As1 Ca3 O8 P1 in R3m by SevenNet-l3i5 (machine-learned potential) -> volume 12 Å³ per atom
CaBGeP in P4/nmm by LDA -> volume 17 Å³ per atom
As1 Ni6 P2 in P-6 by PW91 -> volume 12 Å³ per atom
Bi3 S6 Sb1 in Cm by PET-OMAD-S+D3(BJ) (machine-learned potential) -> volume 23 Å³ per atom
Al3 Ge1 Pd4 in R3 by PBEsol -> volume 14 Å³ per atom
MnFe2Co in P3m1 by PET-OMat-S (machine-learned potential) -> volume 10 Å³ per atom
scheelite-type yttrium arsenate by PBEsol -> volume 12 Å³ per atom [measured: YAsO4 (I41/amd): volume = 12.40 Å³/atom (diffraction)]
As2 Mo1 Nb1 in P-6m2 by SevenNet-l3i5 (machine-learned potential) -> volume 17 Å³ per atom
β-cristobalite silicon dioxide in I-42d by PET-OMAD-S (machine-learned potential) -> volume 15 Å³ per atom [measured: SiO2 (P3221): volume = 12.56 Å³/atom (diffraction)]
Ga2 In1 N4 Sc1 in Pm by PET-MAD-S 1.6+D3(BJ) (machine-learned potential) -> volume 13 Å³ per atom
fcc cobalt by PBEsol -> volume 10 Å³ per atom [measured: volume = 11.13 Å³/atom (diffraction)]
BaZrO3 (BZO) in I4/mcm by r2SCAN -> volume 15 Å³ per atom [measured: BaZrO3 (Pm-3m): volume = 14.73 Å³/atom (diffraction)]
HgTe (mercuric telluride) in F-43m by PBEsol -> volume 35 Å³ per atom [measured: volume = 33.70 Å³/atom (diffraction)]
TaNbRu2 in P4/mmm by PBE -> volume 16 Å³ per atom
Al2 Ni1 Ru1 in P4/mmm by PBEsol -> volume 13 Å³ per atom
Cu2 Pt1 in P2_1/m by r2SCAN -> volume 13 Å³ per atom